Crystal & Symmetry & System & experiment & Method & Remark & Result \\
\hline
hexagonal GST-147 & P-3m1, no. 164 & Ti-on-Ge substitution, on 1 of 4 sublattice sites & GeSb4Te7 (amorphous): optical gap = 0.5 eV (film, optical transmission) & HSE & doubtful: the moment doesn't fit the electron count, so bands are partly filled on this k-mesh & computed widest gap near the Fermi level 0.486 eV; computed gap between filled and empty levels 0.000 eV; net spin moment of the cell 1.5 μB; largest spin moment on one atom 0.936 μB \\
CsTlIn2I4 & P2/m, no. 10 & - & - & r2SCAN0 & - & computed widest gap near the Fermi level 3.191 eV; computed gap between filled and empty levels 3.191 eV \\
alpha-quartz SiO2 & P3221 & Ir substituting for Si, 1 in 9 & undoped SiO2 (quartz, P3121): band gap = 9.0 eV (approximate) & HSE & - & computed widest gap near the Fermi level 2.369 eV; computed gap between filled and empty levels 2.369 eV; net spin moment of the cell 1 μB; largest spin moment on one atom 0.469 μB \\
orthorhombic silicon diselenide & Ibam, no. 72 & vanadium-on-Si substitution, on 1 of 12 sublattice sites & undoped SiSe2 (phase not stated): band gap = 2.4 eV & DD-RSH-CAM & - & computed widest gap near the Fermi level 2.466 eV; computed gap between filled and empty levels 2.466 eV; net spin moment of the cell 1 μB; largest spin moment on one atom 1.274 μB \\
ordered MgS0.25Te0.75 & Pmn2_1, no. 31 & Sb-on-S substitution, on 1 of 4 sublattice sites & - & r2SCAN+D3(BJ) & - & computed widest gap near the Fermi level 1.914 eV; computed gap between filled and empty levels 0.609 eV \\
NaNiSO4F & C2/c, no. 15 & - & - & HSE & not the ground state & computed widest gap near the Fermi level 5.369 eV; computed gap between filled and empty levels 5.369 eV; largest spin moment on one atom 1.786 μB \\
lanthanum orthoantimonate (LaSbO4) & C2/c, no. 15 & P-on-O substitution (4-fold site), on 1 of 16 sublattice sites & - & DFT-LDA & - & computed widest gap near the Fermi level 0.482 eV; computed gap between filled and empty levels 0.000 eV \\
Mg2SnSiN4 & P2_1, no. 4 & - & - & HSE & - & computed widest gap near the Fermi level 3.670 eV; computed gap between filled and empty levels 3.670 eV \\
Mg2ZrSnO6 & R3, no. 146 & neutral Mg vacancy (site 2 of 2), calculated in a cell of 40 atoms & - & HSE & - & computed widest gap near the Fermi level 4.395 eV; computed gap between filled and empty levels 0.576 eV; net spin moment of the cell 2 μB; largest spin moment on one atom 0.299 μB \\
ordered Cd0.125Zn0.875O & P3m1, no. 156 & - & - & HSE & - & computed widest gap near the Fermi level 1.699 eV; computed gap between filled and empty levels 1.699 eV \\
Cd2Si2PAs3 & C2, no. 5 & S-on-P substitution, on 1 of 4 sublattice sites & - & r2SCAN+rVV10 & - & computed widest gap near the Fermi level 1.052 eV; computed gap between filled and empty levels 0.000 eV \\
CsAuI4O12 & C2 & N substituting for O (site 3 of 6), 2.78% N & undoped CsAuI4O12 (C2): band gap = 2.6 eV & HSE & - & computed widest gap near the Fermi level 3.013 eV; computed gap between filled and empty levels 3.013 eV; net spin moment of the cell 1 μB; largest spin moment on one atom 0.738 μB \\